{"formula": "SnPb3", "sg": "Fm-3m", "case": "on the lattice of ZnPb3", "xc": "LAK", "average DOS within approximately ±0.2 eV of the Fermi level [states/eV per atom]": 0.547}
{"formula": "rhombohedral scandium(III) oxide", "sg": "R-3c, #167", "xc": "PBEsol", "remark": "without LO-TO splitting", "highest Γ-point phonon frequency [1/cm]": 638, "experimental value": "Sc2O3 (Ia-3): highest zone-centre phonon 669 cm⁻¹ (powder, Raman)"}
{"formula": "MoO3", "case": "sheet, +0.5% uniaxial strain in its plane, at right angles to a shortest lattice vector", "xc": "HSE03", "electron affinity [eV]": 6.48}
{"formula": "monoclinic Sn5O6", "sg": "P2_1/c, #14", "case": "+1.2% uniaxial strain along [001]", "xc": "PBE0", "calculated bandgap energy [eV]": 3.12}
{"formula": "D03 Fe3Ga", "xc": "PBE", "average DOS within approximately ±0.2 eV of the Fermi level [states/eV per atom]": 0.857, "avg. Fermi velocity vF [10⁵ m/s]": 2.722, "spin polarisation near the Fermi level [%]": -42.52, "max. atomic spin moment ms [Bohr magnetons]": 2.367, "experimental value": "ordered moment 1.7 μB (for Fe)"}
{"formula": "hexagonal ordered MnSe0.5Te0.5", "sg": "P-6m2, #187", "xc": "PBEsol", "remark": "doubtful", "ΔEf [eV atom⁻¹]": -0.16}
{"formula": "tetragonal YV2F11", "sg": "I4/mcm, #140", "xc": "PBE+U", "magnetic moment [μB/atom]": 0.14}
{"formula": "NbSnS4", "case": "ultrathin sheet", "xc": "r2SCAN", "E_vac − EF [eV]": 5.71}
{"formula": "orthorhombic CoAl7", "sg": "Pmmm, #47", "case": "+1.5% biaxial strain in the (001) plane", "xc": "PBE", "cell volume per atom [Å³/atom]": 15.3}
{"formula": "zincblende Si0.5Ge0.5", "xc": "PBEsol", "cell volume per atom [Å³/atom]": 21.9}
{"formula": "monoclinic PbSiI6", "sg": "C2, #5", "xc": "B3PW91", "calculated bandgap energy [eV]": 1.63}
{"formula": "BaInAs", "sg": "P3m1", "xc": "PBE", "elastic stiffness constant C13 [GPa]": 25.70, "elastic stiffness constant C33 [GPa]": 43.10, "elastic stiffness constant C44 [GPa]": 25.55}
{"formula": "zincblende aluminium phosphide", "case": "-4.5% uniaxial strain along [110]", "xc": "PET-OMat-S (machine-learned potential)", "strain energy Es [meV/atom]": 17.90, "uniaxial stress σ (positive in tension) [GPa]": -6.149}
{"formula": "hexagonal titanium mononitride", "sg": "P6_3/mmc, #194", "case": "on the lattice of MoN", "xc": "PBEsol", "DOS at EF [states/eV per atom]": 0.630, "spin polarisation near the Fermi level [%]": 19.28, "max. atomic spin moment ms [Bohr magnetons]": 0.289}
{"formula": "rhombohedral antimony tritelluride", "sg": "R-3m, #166", "case": "-0.75% uniaxial strain along [11-20]", "xc": "PET-OMAD-S+D3(BJ) (machine-learned potential)", "cell volume per atom [Å³/atom]": 29.6, "experimental value": "unstrained Sb2Te3 (R-3m): volume 31.24 Å³/atom (diffraction)"}
{"formula": "orthorhombic ordered PdGe0.25Si0.75", "sg": "Cmc2_1, #36", "xc": "PET-OMat-S (machine-learned potential)", "remark": "without LO-TO splitting", "highest Γ-point phonon frequency [1/cm]": 358}
{"formula": "Zn2STe", "sg": "P3m1", "xc": "PBEsol", "cell volume per atom [Å³/atom]": 23.4}
{"formula": "B1 caesium iodide", "xc": "PBE", "harmonic mean of the directional hole effective masses [m_e]": 1.179}
{"formula": "tetragonal PbSn4S5", "sg": "I4/mmm, #139", "case": "-0.75% biaxial strain in the (001) plane", "xc": "PET-OMAD-S (machine-learned potential)", "strain energy Es [meV/atom]": 1.394, "⟨σ∥⟩ (tension positive) [GPa]": -1.263}
{"formula": "rhombohedral Cd3InGaO6", "sg": "R3m, #160", "case": "at 10 GPa", "xc": "PBE", "cell volume per atom [Å³/atom]": 14.0}
{"formula": "tetragonal ordered KCl0.8I0.2", "sg": "P4/mmm, #123", "xc": "PET-MAD-S 1.6 (machine-learned potential)", "cell volume per atom [Å³/atom]": 33.4}
{"formula": "MoReS4", "case": "ultrathin sheet, -1.5% biaxial strain in its plane", "xc": "PBE", "E_vac − EF [eV]": 4.43}
{"formula": "tetragonal Sn3SSeTe", "sg": "I4mm, #107", "case": "-2% biaxial strain in the (100) plane", "xc": "CHGNet 0.3.0 (machine-learned potential)", "cell volume per atom [Å³/atom]": 28.8}
{"formula": "trigonal ordered Si1.5Ge0.5C", "sg": "P3m1, #156", "case": "at 8 GPa", "xc": "GFN1-xTB (tight binding)", "remark": "doubtful: it relaxed to a cell whose proportions differ from the given one's by over 8%", "average DOS within approximately ±0.2 eV of the Fermi level [states/eV per atom]": 0.306}
{"formula": "rhombohedral ordered Ta0.25Nb0.75C", "sg": "R-3m, #166", "case": "on the lattice of TaNb3N4", "xc": "r2SCAN", "mean nearest-neighbor separation [Å]": 2.200, "average nearest-neighbor distance at the 6-coordinate C site [Å]": 2.205}
{"formula": "orthorhombic Pb2Ti2P3F3", "sg": "Pmmm, #47", "case": "-4.5% biaxial strain in the (001) plane", "xc": "SevenNet-0 (machine-learned potential)", "strain energy Es [meV/atom]": 38.87, "⟨σ∥⟩ (tension positive) [GPa]": -8.289}
{"formula": "CrNiAs", "sg": "P-62m", "case": "+6.75% shear strain between [11-20] and [1-100]", "xc": "r2SCAN", "magnetic moment [μB/atom]": 1.04, "experimental value": "CrNiAs (P-62m): net moment 0.37 μB/atom (at 4.2 K, from magnetisation, by an Arrott plot, on a polycrystal)"}
{"formula": "α-lithia", "case": "-1.6% biaxial strain in the (111) plane", "xc": "PBEsol", "cell parameter a [Å]": 4.551, "theoretical density [g/cm3]": 2.107, "mean nearest-neighbor separation [Å]": 1.960, "shortest O–X distance (X in the first shell) [Å]": 1.960, "longest center-to-vertex distance in the O coordination polyhedron [Å]": 2.001, "strain perpendicular to the (111) plane [%]": 0.892, "experimental value": "unstrained Li2O (CaF2 type, Fm-3m): density 2.013 g/cm³; unstrained Li2O (fluorite, Fm-3m): a = 4.61 Å"}
{"formula": "1T-PtSe2", "sg": "P-3m1", "case": "+0.75% biaxial strain in the (0001) plane", "xc": "PBE+D3(BJ)", "average DOS within approximately ±0.2 eV of the Fermi level [states/eV per atom]": 0.245, "strain energy Es [meV/atom]": 1.323, "⟨σ∥⟩ (tension positive) [GPa]": 1.430}
{"formula": "monoclinic PtIr3GeSi3", "sg": "Pm, #6", "xc": "PBEsol", "cell parameter a [Å]": 5.492, "b [Å]": 3.454, "unit cell dimension c [Å]": 6.171, "theoretical density [g/cm3]": 13.18, "mean nearest-neighbor separation [Å]": 2.416, "cell angle beta (conventional cell) [degrees]": 90.42}
{"formula": "tetragonal Th2N2Se", "sg": "I4/mmm, #139", "case": "on the lattice of Th2N2Te", "xc": "r2SCAN", "remark": "doubtful", "average electron effective mass [m_e]": 0.38}
{"formula": "tungsten disulphide", "case": "ultrathin sheet", "xc": "revPBE", "electron affinity [eV]": 3.88}